Sr2CdWO6 in P21/c; r2SCAN; electron density-of-states effective mass: 2.1 m_0; effective density of states at the conduction band edge at 300 K: 7.6e+19 per cm³; spacing of the two lowest CBs: 0.04 eV; effective mass (holes): 2.8 m_0; density-of-states mass md* for holes: 5.0 m_0; valence band effective density of states Nv at 300 K: 2.8e+20 per cm³
Pt3Ag in R-3m; r2SCAN; shortest Ag–Ag distance: 2.77 Å; shortest Pt–Pt distance: 2.77 Å
BaMoO4 in P21/m; r2SCAN; cell volume per atom: 17.2 Å^3/atom; vs experiment: BaMoO4 (I41/a): volume = 16.67 Å³/atom (298 K, diffraction)
Cu2FeInS4 in I-42m; r2SCAN; hole effective mass in the ab plane: 2.1 m_0; mh* (∥ c): 1.1 m_0
BaIrSn3 in I4mm; r2SCAN; modulus of rigidity (G): 35.4 GPa; Young's modulus E: 91.4 GPa; Poisson's ratio: 0.29; density ρ: 8.54 g/cm³; modulus of hydrostatic compression: 73.3 GPa; universal elastic anisotropy index: 0.11
Tl3WBr2Cl6 in P-1; r²SCAN+U+rVV10; m(W): 0.67 μB
Y2CoZn in P4/mmm; r2SCAN; plasma frequency ωp: 3.69 eV; root-mean-square Fermi velocity: 4.45 ×10⁵ m/s; ρ0 × λ: 16.7 ×10⁻¹⁶ Ω m²; lowest Drude plasma frequency: 2.39 eV; maximum Drude plasma frequency: 4.19 eV; resistivity–mean free path product along the best axis: 13.1 ×10⁻¹⁶ Ω m²
TiFeAl2 in F-43m; r2SCAN; bulk-to-shear modulus ratio: 1.77; longitudinal wave velocity: 6.35 km s⁻¹; speed of sound (transverse waves): 3.61 km s⁻¹; average sound speed v_avg: 4.01 km s⁻¹; Debye temp.: 498 K; minimum lattice thermal conductivity κ_min: 1.3 W m-1 K-1
Ba3Au4Ga4 in Immm; r2SCAN; real permittivity ε′ at 633 nm: -8.1; optical dielectric constant (imaginary part, 633 nm): 13
Mg3Zn3Ga in C2/m; r2SCAN; E_f: -0.09 eV per atom
Co2NiRh in I4/mmm; r2SCAN; avg. Bader charge (Co): 0.27 e; avg. Bader charge (Ni): -0.04 e; avg. Bader charge (Rh): -0.51 e
Y2InGe2 in Cmmm; r2SCAN; reflectivity at 450 nm: 51 %; reflectivity at 550 nm: 58 %; reflectivity at 633 nm: 60 %; reflectivity at 650 nm: 60 %